Computed values

Formula; Space group; System; experimental value; Theory; Remark; ΔEf [eV per atom]
NbBiCl; R3m; -; -; DFT-LDA; -; -0.69
Fe2Pt3Ni3; P4mm, tetragonal; -; -; DFT (PBE); doubtful: it includes the strain energy of another functional's geometry; -0.14
PbZnS2; P-4m2; -; -; BLYP; -; -0.60
GeBi2Sb2Se7; P-3m1, trigonal; -; -; MACE-MPA-0 (machine-learned potential); doubtful: it includes the strain energy of another functional's geometry; -0.31
K2AuPCl6; Fm-3m, cubic; -; -; PET-OMat-S (machine-learned potential); -; -1.13
Cd3Zn3S5Se; Cm, monoclinic; -; -; optB88-vdW; doubtful: it includes the strain energy of another functional's geometry; -0.88
LaScAl2O6; R32; -; -; DFT (PBE); -; -3.16
Cd4SSe3; Pm, monoclinic; -; -; DFT (PBE); doubtful: it includes the strain energy of another functional's geometry; -0.62
TaAgCo2; P4/mmm, tetragonal; -; -; r2SCAN meta-GGA; doubtful: it includes the strain energy of another functional's geometry; 0.24
HfSi2; Fm-3m; -; -; PET-MAD-S 1.6 (machine-learned potential); -; 0.27
GaBP2; R3m, rhombohedral; -; -; DFT (PBE); -; -0.15
Ca2PbZrO6; Fm-3m, cubic; -; -; DFT (PBE); doubtful: it includes the strain energy of another functional's geometry; -2.28
AuAgBrI; P3m1, trigonal; -; -; MACE-MPA-0 (machine-learned potential); doubtful: it includes the strain energy of another functional's geometry; -0.19
InGa2Sb2As; Imm2, orthorhombic; -; -; DFT (PBEsol); -; -0.13
CsKH6GeO6; R3, rhombohedral; -; -; SevenNet-0 (machine-learned potential); -; -1.36
BaAl2TiO6; P21/m, monoclinic; -; -; DFT (PBEsol); -; -2.84
ScB7N8; Imm2; -; -; DFT-LDA; doubtful: it includes the strain energy of another functional's geometry; -0.99
TiWNb3Ru5; Pm, monoclinic; -; -; SevenNet-l3i5 (machine-learned potential); -; -0.27
ThPdSn; F-43m, cubic; -; -; r2SCAN meta-GGA; -; -0.96
GeVCSn; P3m1, trigonal; -; -; LAK; doubtful: it includes the strain energy of another functional's geometry; 0.70
InGaAlAs3; P3m1, trigonal; -; -; revPBE; doubtful: it includes the strain energy of another functional's geometry; -0.35
In4PAs2Sb; R3m, rhombohedral; -; -; DFT (PBE); doubtful: it includes the strain energy of another functional's geometry; -0.17
WHf2SnS8; C2/m, monoclinic; -; -; TPSS; doubtful: it includes the strain energy of another functional's geometry; -0.97
Fe6PdPt; P4/mmm, tetragonal; -; -; PET-OMat-S (machine-learned potential); -; -0.01
cubic PbTiO3; -; started as Pm-3m; PbTiO3 (P4mm): formation enthalpy = -1194 kJ/mol (298 K, Kubaschewski's thermochemical tables); DFT (PBE); -; -2.30
Al4NP2Sb; P-4m2, tetragonal; -; -; PET-OMAD-S (machine-learned potential); -; -0.44
MgCdSe2; P3m1, trigonal; P3m1 order with 38% unlike pairs; -; DFT (PBE); -; -0.93
Mo2SeTe3; P3m1; -; -; rev-vdW-DF2; -; -0.34
PtRhCu2; C2/m, monoclinic; -; -; DFT (PBEsol); -; -0.05
ZnSiN2; P3m1, trigonal; -; -; PET-OMAD-S (machine-learned potential); -; -0.62
ScInSi2O7; C2, monoclinic; -; -; r2SCAN meta-GGA; -; -2.98
A15 Ta3Sn; -; -; -; DFT (PBEsol); -; -0.08